First-principles data

We ran rVV10 on C6H15N3O7 (space group P21) (1.5 GPa) and found that its volume is 8.0 Å³ per atom. As measured, C6H15N3O7 (P21) at ambient pressure has a volume of 8.63 Å³/atom (98 K, diffraction).

We ran WC on Au7PdCu (space group P-31c) (remark: doubtful: it includes the strain energy of another functional's geometry) and found that its energy relative to the P312 order is 2.459 meV/atom.

When Pt2Co4Fe2Mn (space group P3m1) (+1% biaxial strain parallel to (0001)) is calculated with PBEsol, the strain normal to the (0001) plane is -0.691 %.

We ran PBEsol on Ni3Fe8Mn (space group Pmmm) (10 GPa) and found that its net moment is 2.00 μB per atom.

When NiPtCo2N (space group P4/mmm) (10 GPa) is calculated with TM, the net moment is 0.78 μB per atom.

When SnCo2Fe5 (space group I4/mmm) is calculated with HSE06, the energy of formation is -0.16 eV per atom.

When MgGeZnSe3 (space group P3m1) is calculated with r2SCAN, the calculated band gap is 0.26 eV.

When C8H10N2 (space group P21/c) (4 GPa) is calculated with r²SCAN+D3(BJ), the hole mass (harmonic mean over directions) is 1.319 m_e.

We ran HISS on Zr4N2O5 (space group I4cm) and found that its calculated smallest direct gap is 4.468 eV and its hole mass (harmonic mean over directions) is 1.547 m_e.

We ran MACE-MPA-0 (machine-learned potential) on A15 V3Ir (space group Pm-3n) (-2.4% biaxial strain in the (110) plane) and found that its volume is 13.1 Å³ per atom. Experiment gives unstrained V3Ir (Pm-3n) a volume of 13.70 Å³/atom (diffraction).

We ran r²SCAN+rVV10 on TaMoTiSe6 (space group P3m1) and found that its elastic constant C33 is 44.28 GPa, its elastic constant C44 is 16.19 GPa and its Poisson's ratio (Hill average) is 0.218.

We ran r2SCAN on SnAl2Rh2 (space group P-3m1) and found that its volume is 16.7 Å³ per atom.